DFT results

- barium orthovanadate (Ba$_{3}$V$_{2}$O$_{8}$) [R$\bar{3}$m]: GGA-PBEsol lattice constant a 5.737 Å, c 21.169 Å; vs experiment: a = 5.785, c = 21.317 Å (powder X-ray diffraction)
- Cu3PS4 [Pmn21]: GGA-PBE lattice constant a 7.291 Å, lattice parameter b 6.354 Å, c 6.089 Å; vs experiment: a = 7.289, b = 6.334, c = 6.083 Å (single crystal, 296 K, single-crystal XRD, on the paper's own axes)